1. LaCuGa3 [Fmm2, no. 42]: HSE06 calculated E_gap 0.00 eV; vs measured: LaCuGa3 (I4mm): band gap 0 eV (a metal, no gap)
2. Ca2YZn3 [P4/mmm]: PET-OMAD-S (machine-learned potential) elastic stiffness coefficient c44 34.84 GPa, VRH Poisson's ratio 0.241, longitudinal acoustic velocity (polycrystalline average) 4.273 km/s, speed of sound (shear waves, polycrystal) 2.497 km/s, elastic Debye temperature θ_D 290.2 K
3. V6RuPd [Pm-3, no. 200], neutral Pd monovacancy (v_Pd), 32-atom cell: r2SCAN near-Fermi-level density of states (DOS, window half-width ≈ 0.4 eV) 0.989 states/eV per atom
4. CoCu7Al2 [Pm, no. 6]: PBEsol near-Fermi-level density of states (DOS, window half-width ≈ 0.4 eV) 0.487 states/eV per atom, spin polarization P close to the Fermi level -23.50 %, maximum spin magnetic moment on a single atom 0.856 μ_B, ΔH_mix relative to Cu4Al (R-3m) and Co4Al (R-3m) 17.66 meV/atom
5. Ba2Sr4TiO8 [I4/mmm, no. 139]: rigid-ion Morse (force field) (remark: doubtful: the cell and its end members may not have kept one structure) ΔH_mix relative to Sr6TiO8 (Fm-3m) and Ba6TiO8 (Fm-3m) 27.40 meV/atom
6. AcHgO6I [P312, no. 149], neutral interstitial Hg (Hg_i), 27-atom cell, from the pure elements: SevenNet-0 (machine-learned potential) energy of formation 1.88 eV
7. PtNi4CuAl4 [Amm2, no. 38]: PBEsol near-Fermi-level density of states (DOS, window half-width ≈ 0.2 eV) 0.508 states/eV per atom, VRH shear modulus G 61.97 GPa, VRH Young's modulus 167.1 GPa, VRH Poisson's ratio 0.348, longitudinal acoustic velocity (polycrystalline average) 5.669 km/s, speed of sound (shear waves, polycrystal) 2.739 km/s
8. WMo2Se4Te2, Bi substituting for Se (Bi_Se) (site 2 of 4) in a sheet, 1 in 12: MS0 (remark: doubtful) electron affinity 5.24 eV
9. Zr3TiN4 [Cmmm, no. 65], neutral Zr monovacancy (V_Zr) (site 1 of 2), 32-atom cell, from the pure elements: PBEsol energy of formation 2.91 eV
10. In4PAs2Sb [P1, no. 1], neutral Cu in an interstitial position (Cu_i), 32-atom cell, from the pure elements: PET-OMat-S (machine-learned potential) energy of formation 0.87 eV
11. VNiGe(010) slab [P21/m, no. 11], 12.1 Å film: PBEsol surface formation energy 2.19 J/m2
12. hexagonal WSi2 [P6222], Sc substituting for W, 1 in 9: HSE06 calculated E_gap (HOMO-LUMO) 0.000 eV
13. CaY2Cu6 [P6/mmm, no. 191]: PBEsol elastic stiffness coefficient c33 85.17 GPa, elastic stiffness coefficient c44 26.55 GPa, VRH Poisson's ratio 0.364, longitudinal acoustic velocity (polycrystalline average) 4.239 km/s, speed of sound (shear waves, polycrystal) 1.960 km/s, elastic Debye temperature θ_D 251.2 K
14. Hf6Si2P(10-10) slab [P-62m, no. 189], 12.4 Å film: HSE06 (remark: doubtful: it includes the strain energy of another functional's geometry) surface formation energy 2.34 J/m2
15. CuAlSTe [I212121], Co substituting for Al, 1 in 8: MACE-MPA-0 (machine-learned potential) ΔE_sub 1.62 eV
16. Pt3TeS2Se3 [Cm, no. 8]: HSE12 (remark: doubtful) calculated minimum direct band gap 0.992 eV
17. Rb2PdBr3I [Amm2]: PBEsol ΔE_f -1.26 eV atom⁻¹
18. SrRu2SiP [I4mm]: r2SCAN+D3(BJ)-ATM ΔE_f -0.92 eV atom⁻¹
19. Cr3C2 [Cmcm, no. 63]: HSE06 near-Fermi-level density of states (DOS, window half-width ≈ 0.2 eV) 0.418 states/eV per atom
20. ZrO2 [Pca21]: r2SCAN+D3(BJ)-ATM ΔE_f -3.76 eV atom⁻¹; vs measured: ZrO2 (α, P21/c): formation enthalpy -1097.5 kJ/mol (298 K)
21. Al2V2O7 [C2/c, no. 15]: HISS calculated E_gap 3.67 eV
22. TiRuPtAl [P4mm], Zr substituting for Ti, 1 in 8: r2SCAN near-Fermi-level density of states (DOS, window half-width ≈ 0.4 eV) 0.510 states/eV per atom
23. MnIn2S2Se2 [Cm, no. 8], Cu substituting for Mn (Cu_Mn), 1 in 4: HSE06 (remark: doubtful) ΔE_sub 2.35 eV
24. HfTiNiSi3(010) slab [Amm2, no. 38], 3.7 Å film: r2SCAN magnetization M 0.35 μB per atom
25. PdAu2Zn6 [C2/m], (001) surface, 7.8 Å film: r2SCAN near-Fermi-level density of states (DOS, window half-width ≈ 0.2 eV) 0.287 states/eV per atom
26. Pd2Te(001) slab [I4/mmm, no. 139], 4.1 Å film: vdW-DF3-opt2 (remark: doubtful) near-Fermi-level density of states (DOS, window half-width ≈ 0.2 eV) 0.482 states/eV per atom
27. Ru2Si [Pnma], (010) surface, 6.0 Å film: HSE06 (remark: doubtful: it includes the strain energy of another functional's geometry) surface formation energy 2.51 J/m2
28. CuAsO4 [I41md], (100) surface, 9.5 Å film: r2SCAN surface formation energy 0.49 J/m2
29. AgBO2 [C2/c]: PBEsol static relative permittivity 7.2
30. SiBiTe3, neutral Te on the Bi site (Te_Bi) in a sheet, 30-atom cell: HISS electron affinity 4.06 eV
31. Sc2TiZnN [P4/mmm], neutral N vacancy, 30-atom cell: HISS near-Fermi-level density of states (DOS, window half-width ≈ 0.4 eV) 0.406 states/eV per atom
32. Zr4RuRh [P4/mmm], neutral Zr-on-Rh antisite, 24-atom cell, from the pure elements: MS1 (remark: doubtful: it includes the strain energy of another functional's geometry) energy of formation 2.67 eV